According to DFT-PBEsol, AgSe (space group #225) has a V/N of 19.7 A^3/atom.

According to DFT-PBEsol, PtPdSi2 (space group P21/m) (-1.2% uniaxial strain along [001]) has a cell parameter a of 5.553 Å, a b lattice parameter of 3.587 Å, a unit-cell parameter c of 5.896 Å, a crystal density of 10.12 g/cm³, a nearest-neighbor distance averaged over all atoms of 2.424 Å and a min. Pt–1NN distance of 2.427 Å.

According to SevenNet-l3i5 (machine-learned potential), Ta2NbCN2 (space group P3m1) has an E_f of -0.79 eV per atom.

According to DFT (r2SCAN), O3-type NaCrS2 (space group R-3m) has a V/N of 17.9 A^3/atom. In the lab, it shows a volume of 17.67 Å³/atom (4 K, diffraction).

At the DFT (LDA) level, CdHg4S5 (space group I-4m2) shows a V/N of 24.7 A^3/atom.

According to DFT-PBE, Cs3BiSbI9 (space group #156) (in the unit cell of Cs3BiSbBr9) has a nearest-neighbor distance averaged over all atoms of 3.183 Å and an average distance from the I site to the atoms in its nearest-neighbour shell of 2.982 Å.

According to PET-OMAD-S (machine-learned potential), LaSc2N3 (space group #164) has an E_f of -1.65 eV per atom.

At the DFT-PBE level, Sn2CdSe3 (space group #164) shows an E_f of -0.44 eV per atom.

According to optB88-vdW, FeCoPtNi (space group Pmmm) has a magnetization M of 1.40 μ_B/atom. In the lab, Fe0.25Co0.25Ni0.25Pt0.25 (alloy, Fm-3m) shows a saturation moment per atom of 1.464 μB (magnetization isotherm at 50 K).

According to MACE-MPA-0 (machine-learned potential), Ba3Al2TiO8 (space group Cm) has a minimum optical phonon frequency ω_min at the Γ point (imaginary modes negative) of 59.60 cm^-1.

According to DFT-PBEsol, Zn2Al2O5 (space group P63/mmc) has a conduction-band effective mass of 0.30 m_e.

At the GFN1-xTB (tight binding) level, boron phosphide (space group #187) shows a calculated direct band gap of 0.733 eV. Measurements on BP (F-43m) find a smallest direct gap of 4.25 eV (film, photo- and electroreflectance).

At the DFT (LDA) level, Au3Ag2Sn (space group C2/m) (-2.4% biaxial strain in the (001) plane) shows a density of states N(E) averaged over approximately EF ± 0.2 eV of 0.201 states/eV per atom and an average of the two in-plane principal stresses (tension taken as positive) of -6.858 GPa.

At the MACE-MPA-0 (machine-learned potential) level, TiGeSiO6 (space group #3) shows a V/N of 17.0 A^3/atom.

According to PET-MAD-S 1.6 (machine-learned potential), In2Ga3PSb4 (space group R3m) has a V/N of 29.6 A^3/atom.

According to PET-OMat-S (machine-learned potential), Nb3Co3SnGeSi2 (space group #6) has a G_Hill of 53.67 GPa, an E_VRH of 144.2 GPa, a VRH Poisson's ratio of 0.344, a longitudinal sound speed in the polycrystalline material of 5.514 km s⁻¹, a polycrystalline shear wave velocity of 2.692 km s⁻¹ and a θD^el of 359.1 K.

According to DFT-PBEsol, ordered Mg0.5Zn0.5O (space group #156) has a V/N of 11.9 A^3/atom.

According to DFT-PBEsol, ordered Sc0.5In0.5N (space group #12) (biaxially strained by -0.8% in the (001) plane) has an orientationally averaged effective hole mass (harmonic average) of 0.754 m_e, a strain-induced change in total energy of 2.118 meV/atom and an average of the two in-plane principal stresses (tension taken as positive) of -3.380 GPa.

According to PET-OMAD-S (machine-learned potential), ordered InSb0.75As0.25 (space group #215) has a V/N of 32.9 A^3/atom.

At the DFT (r2SCAN) level, Ga7N4As3 (space group R3m) (remark: doubtful: it includes the strain energy of another functional's geometry) shows an E_f of -0.19 eV per atom.

At the DFT-PBEsol level, CoRh (space group P-6m2) shows a magnetization M of 1.21 μ_B/atom.

At the SevenNet-l3i5 (machine-learned potential) level, ScInAlN3 (space group C2/m) (-2.4% biaxial strain in the (100) plane) shows a strain-induced change in total energy of 12.81 meV/atom and an average of the two in-plane principal stresses (tension taken as positive) of -7.934 GPa.

According to DFT-PBE, Re3B (space group #63) (-1% [100] uniaxial strain) has a d_max from B to its first coordination shell of 2.242 Å and an average Poisson strain of 0.316 %.

At the PET-MAD-S 1.6 (machine-learned potential) level, Bi2Se3O10 (space group #15) (under biaxial strain of -3.6% in the (001) plane, other dimensions fixed) shows a strain-induced change in total energy of 10.79 meV/atom and an average of the two in-plane principal stresses (tension taken as positive) of -3.655 GPa.

According to DFT-PBE, Zr3GeO8 (space group #38) has a crystal density of 5.763 g/cm³, a nearest-neighbor distance averaged over all atoms of 1.970 Å, a cell parameter a of 3.632 Å, a b lattice parameter of 6.930 Å, a unit-cell parameter c of 10.86 Å and an average nearest-neighbor distance at the 4-coordinate Ge site of 1.913 Å.

According to AM05, ScBi2AlO6 (space group R3) has a conduction-band effective mass of 0.56 m_e.

According to rigid-ion Morse (force field), Sr3Zr2SnO9 (space group #123) (at 4 gigapascals) has a V/N of 13.8 A^3/atom.

According to PBE+U, NaLuCo6O8 (space group #148) has an E_f of -1.61 eV per atom.

According to DFT-PBEsol, Si5C3 (space group #8) (biaxially strained by -1.6% in the (001) plane) has a V/N of 12.3 A^3/atom.

At the EAM (force field) level, FeNi7 (space group #65) shows a minimum optical phonon frequency ω_min at the Γ point (imaginary modes negative) of 124.6 cm^-1.

According to rigid-ion Morse (force field), scandium pyrogermanate (space group #227) (biaxially strained by +0.8% in the (111) plane) has a strain-induced change in total energy of 1.110 meV/atom and an average of the two in-plane principal stresses (tension taken as positive) of 2.150 GPa.

At the RPBE level, Na6AsPO8 (space group P23) (at 5 GPa) shows a conduction-band effective mass of 0.49 m_e.